First-principles data

We ran r2SCAN meta-GGA on I1 K4 O6 Rb1 (No. 8) and found that its cell volume per atom is 17.8 Å3/atom.

We ran r²SCAN+rVV10 on the potassium palladium selenide KPd3Se3 (No. 74) and found that its cell volume per atom is 24.0 Å3/atom.

When the niobium boride NbB6 (No. 221) (no spin) is calculated with DFT (PBE), the cell volume per atom is 9.4 Å3/atom.

We ran r2SCAN meta-GGA on ordered Sr0.5Ca0.5Cu (No. 38) and found that its cell volume per atom is 26.0 Å3/atom.

When Al1 Li1 Si1 Te4 (No. 82) is calculated with HSEsol, the cell volume per atom is 31.0 Å3/atom.

We ran r2SCAN meta-GGA on Cs2LiLaAs2 (Ibam) and found that its cell volume per atom is 36.5 Å3/atom.

We ran r2SCAN meta-GGA on AgRhTe4 (P21/c) and found that its cell volume per atom is 25.5 Å3/atom.

When the cesium iridium selenide CsIrSe2 (No. 194) is calculated with DFT (PBE), the cell volume per atom is 26.3 Å3/atom.

When Li1 N1 Se1 Th1 (No. 166) is calculated with r²SCANh, the cell volume per atom is 19.1 Å3/atom.

When the iron gallium molybdenum oxide Fe2GaMoO6 (No. 146) is calculated with r²SCAN+U, the cell volume per atom is 10.5 Å3/atom.

Experimentally, Be1 Cs1 O4 P1 (Pnma) has a volume of 14.15 Å³/atom (diffraction). We ran r2SCAN meta-GGA on Be1 Cs1 O4 P1 (No. 216) and found that its cell volume per atom is 14.2 Å3/atom.

We ran DFT (PBE) on the scandium hafnium oxide ScHf2O6 (No. 136) and found that its cell volume per atom is 12.9 Å3/atom.

When TiPN3 (C2/c) is calculated with r²SCAN+rVV10, the cell volume per atom is 9.8 Å3/atom.

When intermetallic ZrTaIr2 (No. 123) is calculated with DFT (PBE), the cell volume per atom is 17.0 Å3/atom.

As measured, Tl2Sn2S5 (C2/c) has a volume of 25.97 Å³/atom (diffraction). We ran r2SCAN meta-GGA on the thallium tin sulfide Tl2Sn2S5 (No. 15) and found that its cell volume per atom is 26.8 Å3/atom.

When the sodium tin oxide Na4SnO3 (No. 9) is calculated with r2SCAN meta-GGA, the cell volume per atom is 16.4 Å3/atom.

When CsReON2 (Pbcm) is calculated with r2SCAN meta-GGA, the cell volume per atom is 21.4 Å3/atom.

When the yttrium rhodium carbide YRh3C (No. 221) is calculated with r2SCAN meta-GGA, the cell volume per atom is 14.3 Å3/atom.

We ran DFT (PBE) on intermetallic W2Ni3Be (No. 194) and found that its cell volume per atom is 11.8 Å3/atom.

When the thallium lead chloride TlPb7Cl15 (No. 160) is calculated with r²SCAN+rVV10, the cell volume per atom is 29.9 Å3/atom.

As measured, CsCoF4 (I-4c2) has a volume of 16.57 Å³/atom (diffraction). We ran r²SCAN+U on CsCoF4 (Pmma) and found that its cell volume per atom is 16.2 Å3/atom.

Measurements on KNbO3 (P4mm) find a volume of 12.98 Å³/atom (diffraction). When the potassium niobium oxide KNbO3 (No. 99) is calculated with r²SCAN+rVV10, the cell volume per atom is 12.8 Å3/atom.

When the lithium thallium chloride LiTlCl2 (No. 186) is calculated with r²SCAN+rVV10, the cell volume per atom is 25.9 Å3/atom.

When intermetallic Li2CuAu3Sn2 (No. 156) is calculated with r2SCAN meta-GGA, the cell volume per atom is 18.0 Å3/atom.